{"compound": "HfZr2TaS8", "space_group": "P2/m", "method": "PBE+D3(BJ)", "volume [Å3/atom]": 20.7}
{"compound": "Ge2STe", "space_group": "Pm", "system": "+1.6% biaxial strain in the (001) plane", "method": "PET-OMat-S (machine-learned potential)", "volume [Å3/atom]": 27.6}
{"compound": "ZrMo3N4", "space_group": "P-3m1", "system": "at 12 GPa", "method": "PET-OMat-S (machine-learned potential)", "volume [Å3/atom]": 10.2}
{"compound": "cesium lead trichloride", "space_group": "I4/mcm", "method": "PET-OMat-S (machine-learned potential)", "volume [Å3/atom]": 36.7, "experimental value": "CsPbCl3 (Pm-3m): volume 35.22 Å³/atom (diffraction)"}
{"compound": "W4S3Se4Te", "space_group": "Cm", "system": "-0.8% uniaxial deformation along [010]", "method": "PET-OMAD-S+D3(BJ) (machine-learned potential)", "volume [Å3/atom]": 18.5}
{"compound": "CaPbTi2O6", "space_group": "P4mm", "system": "-1.2% uniaxial deformation along [110]", "method": "DFT-LDA", "volume [Å3/atom]": 11.6}
{"compound": "TiFeO3", "space_group": "R3c", "system": "biaxial ε∥ = +0.75%, (0001) plane", "method": "DFT (PBEsol)", "volume [Å3/atom]": 10.2, "experimental value": "unstrained TiFeO3 (R-3): volume 10.53 Å³/atom (diffraction)"}
{"compound": "ordered VSe0.5Te1.5", "space_group": "P3m1", "method": "PBE+D3(BJ)", "volume [Å3/atom]": 22.7}